Relaxed structures from a DFT study of interstitial Ti in GeSe (Pnma)

They can include metastable forms and reference structures, such as a clean host or a free molecule. Learned potentials proposed many of the starting structures, and made any amorphous part.

A periodic cell (Ge24Se24Ti, charge +1, net moment 1 μB), relaxed in HSE06:
49
Lattice="0 -3.7969 -9.0978 0 -11.3908 0 -10.9665 0 -4.5489" pbc="T T T"
Ge -9.799 -14.273 -13.034
Ge -9.828 -10.502 -12.97
Se -9.421 -8.503 -11.398
Se -9.421 -4.779 -11.42
Se -9.554 -12.371 -11.29
Ge -6.922 -4.589 -11.124
Ge -6.838 -8.453 -10.786
Ge -7.156 -12.264 -10.749
Ge -1.369 -8.597 -9.594
Ge -1.347 -4.822 -9.565
Ge -1.399 -12.417 -9.538
Se -7.219 -6.495 -9.265
Se -7.163 -2.819 -9.213
Se -7.134 -10.41 -9.124
Se -3.831 -12.422 -9.005
Se -3.807 -8.633 -9.006
Se -3.799 -4.844 -9.021
Ge -9.611 -6.683 -8.561
Ge -9.635 -2.819 -8.557
Ge -9.521 -10.342 -8.371
Ge -4.077 -10.538 -7.303
Ge -3.966 -6.746 -7.314
Ge -4.157 -2.96 -7.343
Se -1.467 -6.63 -6.854
Se -9.343 -4.761 -6.942
Se -9.262 -12.327 -6.83
Se -1.554 -10.536 -6.816
Se -9.031 -8.396 -6.791
Ge -6.858 -4.796 -6.699
Se -1.652 -2.882 -6.734
Ge -6.711 -7.409 -6.275
Ge -6.803 -12.345 -6.14
Ge -0.638 -8.531 -5.367
Ge -1.272 -12.371 -5.061
Ge -1.223 -4.769 -5.09
Se -3.485 -8.691 -4.6
Se -7.176 -2.95 -4.633
Se -3.769 -12.438 -4.507
Se -3.706 -4.839 -4.529
Se -7.283 -10.545 -4.408
Se -7.283 -6.436 -4.052
Ge -9.637 -2.826 -4.098
Ti -5.891 -8.496 -3.933
Ge -3.993 -6.741 -2.953
Ge -4.025 -10.555 -2.877
Ge -4.119 -2.952 -2.826
Se -1.659 -10.519 -2.159
Se -1.681 -6.735 -2.164
Se -1.657 -2.916 -2.166

A periodic cell (Ge24Se24Ti, net moment 2 μB), relaxed in HSE06:
49
Lattice="0 -3.7969 -9.0978 0 -11.3908 0 -10.9665 0 -4.5489" pbc="T T T"
Ge -9.681 -14.17 -13.067
Se -9.095 -12.315 -11.454
Se -9.206 -8.472 -11.361
Se -9.219 -4.651 -11.425
Ge -6.595 -12.3 -10.767
Ge -6.776 -4.603 -10.725
Ge -6.753 -8.456 -10.627
Ge -1.326 -12.351 -9.613
Se -3.801 -12.474 -9.054
Se -7.153 -6.497 -9.052
Se -3.767 -4.916 -9.111
Se -7.069 -2.754 -9.065
Se -3.769 -8.647 -9.03
Se -7.142 -10.147 -8.805
Ge -9.579 -2.767 -8.592
Ge -9.603 -10.278 -8.474
Ge -9.66 -6.539 -8.532
Ge -4.216 -10.579 -7.425
Ge -4.027 -3.047 -7.398
Ge -4.107 -6.766 -7.341
Se -1.491 -3.12 -6.991
Se -9.312 -12.279 -6.887
Se -9.339 -4.626 -6.874
Se -9.424 -8.356 -6.78
Se -1.599 -6.798 -6.681
Se -1.669 -10.539 -6.625
Ge -6.897 -8.357 -6.49
Ge -6.837 -12.335 -6.404
Ge -6.844 -4.639 -6.276
Ge -1.041 -12.703 -5.287
Ge -1.269 -4.862 -5.099
Ge -0.983 -8.596 -5.005
Se -7.234 -10.369 -4.837
Se -3.56 -1.388 -4.794
Se -7.174 -6.51 -4.619
Se -7.124 -2.738 -4.603
Se -4.261 -8.32 -4.532
Se -3.762 -4.817 -4.504
Ti -2.974 -10.441 -4.249
Ge -9.565 -6.573 -3.97
Ge -9.562 -2.8 -3.966
Ge -5.35 -10.231 -3.167
Ge -4.1 -2.913 -2.878
Ge -4.226 -6.565 -2.748
Se -1.629 -2.951 -2.254
Se -1.535 -10.471 -2.157
Se -1.723 -6.74 -2.24
Ge -1.289 -4.836 -0.567
Ge -1.294 -1.06 -0.583

A periodic cell (Ge24Se24Ti, charge -1, net moment 1 μB), relaxed in HSE06:
49
Lattice="0 -3.7969 -9.0978 0 -11.3908 0 -10.9665 0 -4.5489" pbc="T T T"
Se -9.032 -12.325 -11.486
Se -9.197 -4.648 -11.468
Se -9.179 -8.45 -11.413
Ge -6.576 -12.334 -10.767
Ge -6.78 -4.633 -10.728
Ge -6.758 -8.48 -10.63
Ge -1.333 -12.378 -9.623
Se -3.795 -12.496 -9.069
Se -7.199 -6.521 -9.087
Se -3.751 -4.944 -9.068
Se -3.749 -8.656 -9.002
Se -7.075 -2.778 -9.049
Se -7.213 -10.124 -8.795
Ge -9.79 -6.604 -8.582
Ge -9.583 -2.788 -8.551
Ge -9.68 -10.242 -8.451
Ge -4.129 -10.617 -7.408
Ge -4.006 -3.051 -7.385
Ge -4.067 -6.792 -7.276
Se -1.472 -3.135 -7.005
Se -9.299 -12.294 -6.854
Se -9.45 -8.335 -6.772
Se -9.351 -4.614 -6.821
Se -1.637 -10.546 -6.621
Ge -6.902 -8.332 -6.565
Se -1.59 -6.865 -6.566
Ge -6.818 -12.343 -6.459
Ge -6.865 -4.633 -6.315
Ge -1.06 -12.689 -5.301
Ge -1.281 -4.865 -5.094
Se -7.215 -10.365 -4.896
Se -3.544 -12.73 -4.797
Ge -1.014 -8.529 -4.699
Se -7.165 -6.496 -4.647
Se -7.028 -2.726 -4.615
Se -4.353 -8.296 -4.496
Se -3.773 -4.79 -4.512
Ti -2.961 -10.327 -4.289
Ge -9.471 -2.796 -4.064
Ge -9.639 -10.379 -4.005
Ge -9.541 -6.559 -3.987
Ge -5.385 -10.232 -3.198
Ge -4.102 -2.873 -2.898
Ge -4.269 -6.521 -2.737
Se -1.755 -6.759 -2.276
Se -1.636 -2.954 -2.257
Se -1.573 -10.504 -2.161
Ge -1.281 -4.836 -0.579
Ge -1.293 -1.068 -0.562

A periodic cell (Ge24Se24Ti, charge +2, net moment 2 μB), relaxed in HSE06:
49
Lattice="0 -3.7969 -9.0978 0 -11.3908 0 -10.9665 0 -4.5489" pbc="T T T"
Ge -9.769 -14.31 -13.075
Ge -9.69 -6.579 -13.111
Se -9.35 -12.304 -11.462
Se -9.324 -8.52 -11.418
Se -9.303 -4.726 -11.382
Ge -6.839 -4.712 -10.725
Ge -6.741 -12.246 -10.626
Ge -6.655 -8.48 -10.593
Ge -1.335 -12.301 -9.596
Ge -1.347 -4.885 -9.57
Se -3.828 -12.44 -9.131
Se -3.882 -8.595 -9.071
Se -7.206 -2.79 -9.074
Se -7.126 -10.365 -8.968
Se -7.187 -6.579 -9.005
Se -3.858 -4.849 -8.974
Ge -9.665 -6.639 -8.506
Ge -9.672 -2.785 -8.503
Ge -9.647 -10.424 -8.404
Ge -4.191 -10.557 -7.455
Ge -4.156 -2.889 -7.373
Ge -4.145 -6.768 -7.296
Se -1.561 -10.484 -7.033
Se -9.374 -4.693 -6.895
Se -9.313 -12.326 -6.797
Se -9.362 -8.475 -6.799
Se -1.557 -6.59 -6.831
Se -1.595 -2.958 -6.833
Ge -6.858 -8.384 -6.281
Ge -6.801 -12.335 -6.228
Ge -6.856 -4.671 -6.218
Ge -0.605 -12.485 -5.575
Ge -0.572 -8.418 -5.559
Ge -1.304 -4.765 -5.032
Se -7.271 -10.358 -4.647
Se -3.781 -4.787 -4.57
Se -3.948 -12.231 -4.466
Se -3.922 -8.694 -4.492
Se -7.249 -6.556 -4.546
Se -7.194 -2.806 -4.529
Ti -1.986 -10.461 -4.415
Ge -9.753 -6.604 -4.068
Ge -5.096 -10.444 -3.117
Ge -4.151 -6.712 -2.886
Ge -4.17 -2.837 -2.904
Se -1.707 -6.705 -2.26
Se -1.703 -2.844 -2.274
Se -1.607 -10.504 -1.985
Ge -1.406 -4.772 -0.622

A periodic cell (Ge24Se24Ti), relaxed in HSE06:
49
Lattice="0 -3.7969 -9.0978 0 -11.3908 0 -10.9665 0 -4.5489" pbc="T T T"
Se -9.408 -12.386 -11.527
Se -9.436 -8.583 -11.486
Se -9.381 -4.77 -11.483
Ge -6.934 -12.367 -10.988
Ge -6.957 -8.55 -11.008
Ge -6.901 -4.69 -10.957
Ge -1.402 -8.52 -9.48
Ge -1.459 -4.888 -9.383
Ge -1.525 -12.466 -9.272
Se -7.227 -10.438 -9.307
Se -7.174 -6.645 -9.258
Se -7.232 -2.839 -9.257
Se -3.988 -4.688 -9.199
Se -4.057 -12.314 -9.121
Se -3.906 -8.565 -9.097
Ge -9.66 -2.874 -8.594
Ge -9.516 -10.398 -8.44
Ge -9.31 -6.723 -8.186
Ge -4.146 -6.59 -7.468
Ge -4.289 -2.832 -7.475
Ge -4.3 -10.423 -7.419
Se -1.677 -6.557 -7.145
Se -1.798 -2.785 -6.975
Se -9.226 -12.335 -6.91
Se -1.82 -10.519 -6.923
Se -9.133 -4.717 -6.812
Se -8.905 -8.629 -6.704
Ge -6.726 -12.358 -6.208
Ge -6.425 -8.599 -6.059
Ge -6.638 -4.721 -6.122
Ge -1.585 -12.414 -5.275
Ge -1.191 -4.966 -5.189
Ti -1.123 -9.814 -4.623
Se -3.512 -8.67 -4.644
Se -3.934 -12.52 -4.485
Se -7.085 -10.501 -4.486
Se -3.64 -4.908 -4.489
Se -7.152 -2.833 -4.501
Se -7.05 -6.62 -4.445
Ge -0.732 -7.284 -4.2
Ge -9.634 -10.49 -4.13
Ge -9.587 -6.688 -4.11
Ge -9.673 -2.872 -4.059
Ge -4.082 -10.465 -2.921
Ge -4.096 -6.857 -2.929
Ge -4.091 -3.049 -2.793
Se -1.688 -10.441 -2.193
Se -1.644 -2.888 -2.099
Se -1.716 -6.756 -1.979

A periodic cell (Ge24Se24Ti, net moment 2 μB), relaxed in HSE06 with forces of up to 0.11 eV/Å left:
49
Lattice="0 -3.7969 -9.0978 0 -11.3908 0 -10.9665 0 -4.5489" pbc="T T T"
Se -9.396 -12.359 -11.509
Se -9.382 -4.761 -11.474
Se -9.434 -8.584 -11.441
Ge -6.922 -12.348 -10.96
Ge -6.948 -8.546 -10.963
Ge -6.892 -4.69 -10.953
Ge -1.394 -8.524 -9.499
Ge -1.461 -4.903 -9.384
Ge -1.543 -12.514 -9.314
Se -7.212 -10.44 -9.268
Se -7.219 -2.843 -9.256
Se -4.071 -12.34 -9.174
Se -7.152 -6.643 -9.236
Se -3.996 -4.768 -9.2
Se -3.891 -8.571 -9.109
Ge -9.649 -2.866 -8.563
Ge -9.497 -10.424 -8.402
Ge -9.322 -6.704 -8.218
Ge -4.326 -2.872 -7.533
Ge -4.247 -10.467 -7.434
Ge -4.125 -6.638 -7.444
Se -1.659 -6.576 -7.11
Se -1.839 -2.832 -7.114
Se -1.798 -10.564 -6.955
Se -9.184 -12.35 -6.87
Se -9.127 -4.716 -6.807
Se -8.947 -8.614 -6.712
Ge -6.69 -12.338 -6.167
Ge -6.643 -4.708 -6.134
Ge -6.454 -8.55 -6.041
Ge -1.506 -12.53 -5.352
Ge -1.22 -4.883 -5.191
Ti -1.069 -9.724 -4.613
Se -3.592 -8.666 -4.573
Se -3.865 -12.505 -4.536
Se -7.099 -10.472 -4.462
Se -3.663 -4.886 -4.518
Se -7.151 -2.835 -4.496
Se -7.06 -6.608 -4.444
Ge -0.771 -7.18 -4.231
Ge -9.641 -10.468 -4.103
Ge -9.61 -6.665 -4.088
Ge -9.676 -2.873 -4.036
Ge -4.124 -10.497 -2.904
Ge -4.146 -6.815 -2.921
Ge -4.062 -3.023 -2.823
Se -1.716 -10.475 -2.152
Se -1.632 -2.9 -2.123
Se -1.748 -6.749 -2.002

A periodic cell (Ge24Se24Ti, charge +1, net moment 3 μB), relaxed in HSE06 with forces of up to 0.23 eV/Å left:
49
Lattice="0 -3.7969 -9.0978 0 -11.3908 0 -10.9665 0 -4.5489" pbc="T T T"
Ge -9.743 -14.285 -13.062
Ge -9.879 -10.508 -13.114
Se -9.382 -8.543 -11.521
Se -9.461 -12.331 -11.402
Se -9.4 -4.804 -11.406
Ge -6.892 -4.639 -11.043
Ge -7.043 -12.263 -10.838
Ge -6.835 -8.482 -10.803
Ge -1.411 -12.358 -9.566
Ge -1.402 -8.561 -9.561
Ge -1.381 -4.804 -9.512
Se -7.155 -2.777 -9.27
Se -7.185 -10.422 -9.177
Se -7.156 -6.597 -9.183
Se -3.842 -12.368 -8.986
Se -3.853 -8.586 -8.95
Se -3.853 -4.796 -9.001
Ge -9.621 -10.453 -8.48
Ge -9.567 -6.659 -8.536
Ge -9.617 -2.826 -8.547
Ge -4.067 -10.483 -7.251
Ge -4.078 -6.696 -7.261
Ge -4.156 -2.901 -7.343
Se -9.235 -4.722 -6.907
Se -9.239 -12.334 -6.843
Se -1.541 -10.515 -6.806
Se -9.219 -8.562 -6.833
Se -1.557 -6.624 -6.801
Se -1.673 -2.879 -6.737
Ge -6.767 -8.134 -6.501
Ge -6.753 -4.64 -6.264
Ge -6.761 -12.245 -6.144
Ge -0.632 -8.55 -5.383
Ge -1.28 -12.379 -5.069
Ge -1.267 -4.769 -5.072
Se -7.294 -6.526 -4.602
Se -7.165 -2.811 -4.559
Se -3.758 -12.422 -4.502
Se -3.752 -4.784 -4.534
Se -3.352 -8.669 -4.441
Se -7.23 -10.544 -4.327
Ge -9.682 -2.805 -4.105
Ti -5.688 -8.514 -4.03
Ge -4.032 -10.608 -2.784
Ge -4.144 -6.51 -2.765
Ge -4.116 -2.926 -2.841
Se -1.64 -10.518 -2.125
Se -1.72 -6.653 -2.132
Se -1.673 -2.884 -2.137

A periodic cell (Ge24Se24Ti), relaxed in HSE06 with forces of up to 0.10 eV/Å left:
49
Lattice="0 -3.7969 -9.0978 0 -11.3908 0 -10.9665 0 -4.5489" pbc="T T T"
Se -9.419 -8.48 -11.521
Se -9.501 -4.665 -11.548
Se -9.496 -12.331 -11.419
Ge -6.997 -4.67 -11.287
Ge -7.084 -12.32 -10.855
Ge -6.911 -8.535 -10.839
Ge -1.438 -4.7 -9.574
Ge -1.458 -12.402 -9.508
Ge -1.463 -8.496 -9.481
Se -7.504 -6.516 -9.368
Se -7.181 -2.854 -9.308
Se -7.246 -10.448 -9.205
Se -3.915 -4.788 -9.066
Se -3.921 -12.356 -8.997
Se -3.907 -8.543 -8.91
Ge -9.589 -2.868 -8.508
Ge -9.655 -10.506 -8.406
Ge -9.852 -6.727 -8.42
Ge -4.303 -2.923 -7.378
Ge -4.127 -10.47 -7.252
Ge -3.96 -6.635 -7.179
Ge -6.753 -5.377 -7.166
Se -1.616 -10.524 -6.865
Se -9.218 -4.82 -6.885
Se -9.171 -12.362 -6.784
Se -9.154 -8.541 -6.783
Se -1.462 -6.612 -6.819
Se -1.786 -2.864 -6.744
Ge -6.775 -7.782 -6.303
Ge -6.66 -12.391 -6.033
Ge -0.582 -8.593 -5.428
Ge -1.372 -12.345 -5.094
Ge -1.227 -4.714 -5.102
Se -3.843 -12.372 -4.486
Se -3.348 -8.521 -4.474
Se -3.687 -4.781 -4.508
Se -7.115 -2.832 -4.453
Se -7.17 -10.511 -4.319
Se -7.125 -6.473 -4.189
Ge -9.595 -2.723 -4.209
Ge -9.734 -10.362 -4.13
Ti -5.658 -8.538 -4
Ge -9.662 -6.694 -4.021
Ge -3.98 -6.607 -2.862
Ge -4.122 -2.882 -2.842
Ge -4.277 -10.699 -2.578
Se -1.779 -10.437 -2.181
Se -1.665 -6.627 -2.051
Se -1.684 -2.858 -2.128

A periodic cell (Ge24Se24Ti, net moment 2 μB), relaxed in HSE06:
49
Lattice="0 -3.7969 -9.0978 0 -11.3908 0 -10.9665 0 -4.5489" pbc="T T T"
Ge -9.703 -10.49 -13.096
Se -9.431 -8.508 -11.495
Se -9.506 -4.691 -11.514
Se -9.53 -12.347 -11.394
Ge -7.004 -4.64 -11.319
Ge -7.115 -12.322 -10.847
Ge -6.916 -8.532 -10.843
Ge -1.457 -12.384 -9.485
Ge -1.409 -8.515 -9.487
Ge -1.407 -4.73 -9.549
Se -7.484 -6.494 -9.41
Se -7.19 -2.84 -9.295
Se -7.214 -10.451 -9.192
Se -3.912 -12.358 -8.999
Se -3.859 -4.824 -8.998
Se -3.864 -8.557 -8.907
Ge -9.853 -6.683 -8.477
Ge -9.601 -2.856 -8.524
Ge -9.602 -10.461 -8.416
Ge -4.276 -2.924 -7.363
Ge -4.143 -10.485 -7.253
Ge -3.944 -6.703 -7.159
Ge -6.762 -5.346 -7.188
Se -9.228 -4.811 -6.916
Se -9.208 -12.356 -6.793
Se -1.629 -10.52 -6.827
Se -9.166 -8.493 -6.83
Se -1.453 -6.606 -6.817
Se -1.764 -2.833 -6.734
Ge -6.79 -7.756 -6.382
Ge -6.729 -12.383 -6.072
Ge -0.642 -8.571 -5.381
Ge -1.334 -12.34 -5.076
Ge -1.225 -4.702 -5.1
Se -3.815 -12.389 -4.467
Se -3.671 -4.787 -4.51
Se -7.13 -2.829 -4.458
Se -7.243 -10.524 -4.395
Se -3.354 -8.51 -4.448
Se -7.189 -6.475 -4.248
Ge -9.593 -2.754 -4.182
Ge -9.767 -10.402 -4.079
Ti -5.723 -8.547 -4.002
Ge -3.975 -6.595 -2.806
Ge -4.107 -2.935 -2.832
Ge -4.195 -10.658 -2.671
Se -1.754 -10.45 -2.15
Se -1.621 -6.635 -2.057
Se -1.662 -2.869 -2.117

A periodic cell (Ge24Se24Ti, charge -1, net moment 1 μB), relaxed in HSE06:
49
Lattice="0 -3.7969 -9.0978 0 -11.3908 0 -10.9665 0 -4.5489" pbc="T T T"
Se -9.475 -12.385 -11.634
Se -9.417 -8.545 -11.618
Se -9.398 -4.848 -11.586
Ge -7.018 -8.595 -10.949
Ge -6.996 -4.617 -10.819
Ge -7.111 -12.481 -10.737
Ge -1.482 -4.787 -9.354
Se -3.961 -8.52 -9.332
Se -7.499 -10.455 -9.234
Ge -1.427 -8.452 -9.205
Se -7.229 -6.664 -9.228
Se -4.068 -12.307 -9.139
Ge -1.517 -12.342 -9.146
Se -4.013 -4.586 -9.111
Se -7.746 -2.925 -9.138
Ge -10.404 -3.164 -8.589
Ge -9.764 -10.398 -8.262
Ge -9.382 -6.736 -8.129
Ge -4.264 -6.611 -7.591
Ge -4.216 -10.355 -7.501
Se -1.781 -6.605 -7.281
Ge -4.143 -2.691 -7.328
Se -1.77 -10.317 -7.168
Se -1.638 -2.769 -6.969
Se -9.374 -12.363 -6.838
Se -9.014 -8.636 -6.619
Se -9.046 -4.907 -6.57
Ge -6.883 -12.331 -6.326
Ge -6.569 -4.831 -6.083
Ge -6.49 -8.608 -6.022
Ge -0.385 -12.621 -5.42
Ge -1.128 -5.185 -5.222
Se -3.388 -12.151 -4.59
Ti -1.42 -10.263 -4.582
Se -3.554 -8.62 -4.628
Se -7.023 -2.817 -4.571
Se -7.107 -10.534 -4.478
Se -3.503 -4.774 -4.523
Ge -9.481 -6.549 -4.352
Ge -0.814 -7.542 -4.259
Se -6.909 -6.698 -4.321
Ge -9.666 -10.588 -4.221
Ge -9.523 -2.877 -4.225
Ge -3.858 -2.728 -2.964
Ge -4.109 -10.439 -2.901
Ge -3.951 -6.694 -2.882
Se -1.583 -6.743 -2.05
Se -1.552 -2.788 -2.078
Se -1.722 -10.37 -2.035

A periodic cell (Ge24Se24Ti, charge -2), relaxed in HSE06:
49
Lattice="0 -3.7969 -9.0978 0 -11.3908 0 -10.9665 0 -4.5489" pbc="T T T"
Se -9.399 -12.267 -11.618
Se -9.483 -8.452 -11.527
Se -9.452 -4.65 -11.535
Ge -7.012 -4.566 -10.854
Ge -7.027 -12.345 -10.774
Ge -7.122 -8.509 -10.831
Ge -1.431 -8.497 -9.536
Se -3.993 -8.611 -9.421
Se -4.114 -4.768 -9.431
Se -4.055 -12.279 -9.16
Se -7.575 -10.434 -9.154
Se -7.314 -6.54 -9.152
Ge -1.558 -4.793 -9.236
Se -7.587 -2.809 -9.179
Ge -10.211 -3.375 -8.974
Ge -1.524 -12.447 -8.841
Ge -9.852 -10.802 -8.378
Ge -9.423 -6.691 -7.992
Ge -4.357 -6.67 -7.755
Ge -4.406 -2.894 -7.623
Ge -4.18 -10.334 -7.484
Se -1.879 -6.696 -7.353
Se -1.73 -10.383 -7.101
Se -1.998 -2.93 -7.1
Se -9.187 -12.297 -6.563
Se -8.953 -8.506 -6.47
Se -9.19 -4.742 -6.541
Ge -6.741 -12.192 -6.16
Ge -6.685 -4.707 -6.071
Ge -6.545 -8.411 -5.933
Ge -0.104 -12.586 -5.301
Ge -1.23 -5.296 -5.332
Se -3.466 -8.736 -4.665
Se -3.559 -4.891 -4.551
Se -3.338 -12.2 -4.529
Ti -1.4 -10.35 -4.525
Se -7.065 -2.744 -4.475
Ge -9.555 -10.474 -4.32
Se -7 -10.365 -4.325
Ge -0.737 -7.6 -4.277
Ge -9.487 -6.486 -4.337
Se -6.916 -6.495 -4.231
Ge -9.6 -2.801 -4.148
Ge -3.99 -10.457 -2.883
Ge -3.935 -6.819 -2.922
Ge -3.778 -2.796 -2.93
Se -1.447 -2.833 -2.178
Se -1.59 -10.419 -2.063
Se -1.591 -6.864 -2.07

A periodic cell (Ge24Se24Ti, charge -2), relaxed in HSE06:
49
Lattice="0 -3.7969 -9.0978 0 -11.3908 0 -10.9665 0 -4.5489" pbc="T T T"
Se -9.383 -12.312 -11.607
Se -9.468 -8.469 -11.54
Se -9.368 -4.627 -11.507
Ge -7.077 -8.484 -10.863
Ge -6.978 -12.377 -10.763
Ge -6.879 -4.552 -10.815
Ge -1.421 -8.477 -9.608
Se -3.963 -8.584 -9.35
Se -4.091 -4.755 -9.311
Ge -1.517 -4.75 -9.295
Se -7.502 -10.404 -9.196
Se -7.32 -6.553 -9.155
Ge -10.197 -3.604 -9.161
Se -4.058 -12.288 -9.101
Se -7.493 -2.82 -9.149
Ge -1.52 -12.425 -8.99
Ge -9.77 -10.55 -8.263
Ge -9.457 -6.651 -8.025
Ge -4.274 -6.678 -7.654
Ge -4.276 -2.873 -7.507
Ge -4.144 -10.335 -7.443
Se -1.813 -6.687 -7.317
Se -1.705 -10.376 -7.083
Se -1.812 -2.889 -7.134
Se -9.206 -12.314 -6.698
Se -8.998 -8.543 -6.54
Se -9.196 -4.767 -6.505
Ge -6.767 -12.23 -6.195
Ge -6.681 -4.7 -6.058
Ge -6.515 -8.461 -5.975
Ge -0.101 -12.691 -5.291
Ge -1.311 -5.289 -5.319
Ti -1.357 -10.398 -4.574
Se -3.579 -8.717 -4.58
Se -3.635 -4.883 -4.58
Se -3.42 -12.197 -4.532
Se -7.102 -2.738 -4.469
Se -7.023 -10.392 -4.372
Ge -9.568 -10.452 -4.289
Ge -0.783 -7.558 -4.255
Ge -9.526 -6.484 -4.315
Se -6.951 -6.545 -4.28
Ge -9.643 -2.806 -4.127
Ge -3.854 -2.789 -2.952
Ge -4.058 -6.811 -2.922
Ge -4.117 -10.494 -2.833
Se -1.505 -2.833 -2.23
Se -1.684 -6.816 -2.073
Se -1.705 -10.382 -2.012

A periodic cell (Ge24Se24Ti, charge +4), relaxed in DD-RSH-CAM with forces of up to 0.10 eV/Å left:
49
Lattice="0 -3.7969 -9.0978 0 -11.3908 0 -10.9665 0 -4.5489" pbc="T T T"
Ge -9.705 -14.234 -13.036
Se -9.349 -8.504 -11.537
Se -9.381 -12.317 -11.43
Se -9.297 -4.716 -11.401
Ge -6.947 -12.19 -10.811
Ge -6.851 -8.479 -10.679
Ge -6.864 -4.697 -10.745
Ge -1.386 -4.862 -9.56
Ge -1.265 -12.287 -9.524
Se -3.808 -8.588 -9.179
Se -7.458 -10.382 -9.103
Se -7.271 -2.727 -9.139
Se -3.724 -12.458 -8.98
Se -7.22 -6.58 -9.045
Se -3.86 -4.776 -8.921
Ge -9.699 -6.617 -8.566
Ge -9.561 -2.751 -8.357
Ge -9.897 -10.44 -8.338
Ge -4.079 -10.467 -7.441
Ge -4.148 -6.798 -7.362
Ge -4.08 -2.859 -7.195
Se -1.52 -10.509 -6.886
Se -1.553 -6.609 -6.904
Se -9.391 -4.696 -6.887
Se -9.443 -8.479 -6.845
Se -9.324 -12.29 -6.723
Se -1.551 -2.97 -6.47
Ge -6.89 -8.402 -6.401
Ge -6.747 -12.295 -6.305
Ge -6.799 -4.68 -6.254
Ge -0.524 -8.38 -5.602
Ge -1.395 -4.981 -4.957
Se -7.209 -10.341 -4.696
Se -7.262 -6.59 -4.631
Se -7.119 -2.781 -4.571
Ge -0.881 -13.084 -4.501
Se -3.85 -12.149 -4.532
Ti -1.839 -10.527 -4.452
Se -3.705 -8.728 -4.486
Se -3.886 -4.909 -4.521
Ge -9.736 -6.704 -4.079
Ge -9.633 -2.709 -4.104
Ge -5.061 -10.392 -3.15
Ge -4.336 -2.874 -3.006
Ge -4.11 -6.803 -2.776
Se -1.818 -2.811 -2.336
Se -1.63 -6.736 -2.217
Se -1.626 -10.473 -2.034
Ge -1.329 -4.818 -0.609

A periodic cell (Ge24Se24Ti, charge +3, net moment 1 μB), relaxed in DD-RSH-CAM:
49
Lattice="0 -3.7969 -9.0978 0 -11.3908 0 -10.9665 0 -4.5489" pbc="T T T"
Se -9.392 -12.367 -11.557
Se -9.376 -8.496 -11.553
Se -9.317 -4.746 -11.485
Ge -6.86 -4.698 -10.835
Ge -6.879 -12.226 -10.731
Ge -6.843 -8.474 -10.715
Ge -1.509 -8.534 -9.555
Ge -1.474 -12.285 -9.481
Ge -1.423 -4.855 -9.51
Se -7.434 -10.37 -9.085
Se -3.994 -8.546 -9.08
Se -7.292 -6.578 -9.12
Se -7.257 -2.785 -9.146
Se -3.942 -12.363 -8.964
Se -3.914 -4.809 -8.895
Ge -9.726 -6.628 -8.54
Ge -9.628 -2.805 -8.48
Ge -9.8 -10.419 -8.333
Ge -4.154 -10.409 -7.325
Ge -4.221 -6.749 -7.258
Ge -4.151 -2.853 -7.241
Se -1.578 -10.446 -7.03
Se -1.592 -6.572 -6.883
Se -9.382 -4.701 -6.909
Se -9.333 -12.339 -6.8
Se -9.44 -8.477 -6.811
Se -1.54 -3.005 -6.817
Ge -6.912 -8.438 -6.26
Ge -6.776 -12.269 -6.241
Ge -6.819 -4.698 -6.232
Ge -0.514 -8.307 -5.586
Ge -0.39 -12.762 -5.436
Ge -1.301 -4.813 -5.049
Se -7.216 -10.368 -4.596
Se -7.339 -6.574 -4.57
Se -7.155 -2.805 -4.571
Se -3.628 -12.245 -4.544
Ti -1.63 -10.559 -4.476
Se -3.567 -8.693 -4.493
Se -3.762 -4.811 -4.52
Ge -9.665 -2.751 -4.158
Ge -9.713 -10.545 -4.125
Ge -9.868 -6.626 -4.12
Ge -4.434 -10.473 -2.933
Ge -4.08 -6.768 -2.855
Ge -4.089 -2.823 -2.904
Se -1.679 -2.853 -2.197
Se -1.69 -6.655 -2.115
Se -1.937 -10.477 -1.963

A periodic cell (Ge24Se24Ti, charge +2), relaxed in DD-RSH-CAM with forces of up to 0.12 eV/Å left:
49
Lattice="0 -3.7969 -9.0978 0 -11.3908 0 -10.9665 0 -4.5489" pbc="T T T"
Ge -9.842 -10.521 -12.971
Ge -10.042 -14.281 -12.902
Se -9.407 -8.504 -11.425
Se -9.412 -4.795 -11.394
Se -9.57 -12.339 -11.24
Ge -6.903 -4.581 -11.067
Ge -7.153 -12.285 -10.769
Ge -6.812 -8.447 -10.843
Ge -1.379 -12.402 -9.57
Ge -1.324 -8.59 -9.595
Ge -1.32 -4.801 -9.616
Se -7.151 -6.49 -9.277
Se -7.092 -10.404 -9.174
Se -7.144 -2.81 -9.184
Se -3.774 -4.829 -9.065
Se -3.812 -12.424 -9.011
Se -3.781 -8.644 -9.04
Ge -9.589 -6.656 -8.597
Ge -9.633 -2.801 -8.531
Ge -9.5 -10.365 -8.417
Ge -3.984 -6.74 -7.368
Ge -4.129 -2.964 -7.372
Ge -4.095 -10.529 -7.321
Se -9.301 -4.756 -6.938
Se -9.22 -12.308 -6.816
Se -1.574 -10.528 -6.795
Se -9.049 -8.41 -6.846
Se -1.491 -6.624 -6.842
Se -1.622 -2.892 -6.689
Ge -6.816 -4.763 -6.623
Ge -6.718 -7.471 -6.315
Ge -6.757 -12.331 -6.11
Ge -0.635 -8.529 -5.369
Ge -1.267 -12.349 -5.018
Ge -1.236 -4.808 -5.039
Se -3.561 -8.644 -4.582
Se -7.165 -2.955 -4.617
Se -3.779 -12.453 -4.521
Se -3.744 -4.846 -4.5
Se -7.353 -10.464 -4.435
Se -7.238 -6.518 -4.066
Ge -9.657 -2.813 -4.108
Ti -5.915 -8.599 -3.978
Ge -4.084 -10.599 -2.869
Ge -4.029 -6.721 -2.866
Ge -4.116 -2.957 -2.809
Se -1.688 -10.492 -2.203
Se -1.661 -6.722 -2.169
Se -1.626 -2.916 -2.185
